DFT results

A two-dimensional structure of TaWS₄ [Cm] (4 layers thick) was studied in PBE+D3(BJ), where its density of electronic states g(E) within roughly 0.2 eV on either side of the Fermi level equals 0.410 states/eV per atom. ordered Sn₀.₅Ge₀.₅(0001) surface [R3̄m] (14.4 Å film with H-terminated surfaces) was studied in PBEsol, where its γ (relative to bulk and molecular H₂) equals 0.479 J m-2. As measured, bulk SnO2 (P42/mnm) has a band gap of 3.6 eV (300 K, optical). The (100) face of cassiterite (SnO₂) (film thickness 9.6 Å) was studied in HSE06@PBE, where its theoretical band gap Eg equals 2.87 eV. Within PBEsol, Sn₂Pb₂P₂BrCl [P2/m] is found to have a K0 of 47 GPa. Within r²SCAN, Ba₂N(112̄0) surface [R3̄m] (film thickness 3.9 Å) is found to have a surface energy of 0.21 J m-2. Within PBEsol, the (110) surface of NbP [I41md] (4.7 Å film) is found to have an electron work function of 4.75 eV. A sheet of TiVS4 [P2/m] (2 layers) was studied in PBE+D3(BJ), where its cleaving energy equals 0.61 J m-2. Within PBE, TiSb₂ [I4/mcm] is found to have a density of electronic states g(E) within roughly 0.4 eV on either side of the Fermi level of 0.403 states/eV per atom. A Bi_S center (site 1 of 4) in W₃ZrS₈ [P6̄m2] (substitution level 1/24) was studied in optB88-vdW, where its density of electronic states g(E) within roughly 0.4 eV on either side of the Fermi level equals 0.270 states/eV per atom. Experiment gives bulk AlN (zinc blende, F-43m) a band gap of 5.34 eV (indirect). Within HSE06@PBE, the (110) surface of AlN [F-43m] (10.9 Å film) is found to have a theoretical band gap Eg of 3.79 eV. Within revPBE+D3(BJ), NaCl-type CsBr(001) surface (film thickness 14.4 Å) is found to have an electron affinity (EA) of 1.07 eV. Within PBEsol, Ti₂VC₃(001) surface [Immm] (film thickness 18.0 Å) is found to have an electron work function of 3.62 eV. A two-dimensional structure of AgInI₄ [P2/m] (3 layers thick) was studied in PBE+D3(BJ), where its theoretical direct band gap equals 0.681 eV. Measurements on Y (P63/mmc) find a volume of 33.18 Å³/atom (diffraction). Within PET-OMat-S (machine-learned potential), hcp Y is found to have a volume per atom of 32.9 Å^3/atom. Within r²SCAN, a V_Si (q = 0) center in Zr₃Si₃N₈ [R3] (28-site supercell, all Δμ = 0 relative to the elemental phases) is found to have a formation energy of 6.92 eV. Experiment gives InP (F-43m) a formation enthalpy of -88.7 kJ/mol (298 K). zinc-blende InP [F-43m] was studied in PBE+D3(BJ) (remark: doubtful: it includes the strain energy of another functional's geometry), where its heat of formation equals -0.19 eV atom⁻¹. fcc LaH₃(110) surface (film thickness 11.7 Å) was studied in PBEsol, where its surface energy equals 0.86 J m-2. Within revPBE, a neutral Zn-on-Cd antisite in MgCdZnO3 [P21] (24-atom cell, from the pure elements) (remark: doubtful: it includes the strain energy of another functional's geometry) is found to have a formation energy of -1.00 eV. Within PBE, the (11-20) surface of 1H-CaAlSi [P-6m2] (8.4 Å film) is found to have a density of electronic states g(E) within roughly 0.2 eV on either side of the Fermi level of 0.532 states/eV per atom. Within PBE, a (001)-cut slab of CaSi (about 10 Å thick, with strontium in place of the outermost calcium) is found to have an electron work function of 2.86 eV. Within PBE, the (110) surface of Si [Ia-3] (7.1 Å film, hydrogen-capped) is found to have a z_max − z_min of the non-H nuclei in the slab of 6.829 Å and a shortest distance between non-H atoms of 2.312 Å. ordered ZnS₀.₇₅Se₀.₂₅(112̄0) surface [P3m1] (film thickness 3.8 Å) was studied in revPBE, where its IP equals 6.00 eV. Within SevenNet-0 (machine-learned potential), MnFeB₈(110) surface [P2/m] (film thickness 10.0 Å) is found to have a surface energy of 1.65 J m-2. Within GFN1-xTB (tight binding), InGa₃P₂As₂ [Fmm2] is found to have a K0 of 67 GPa.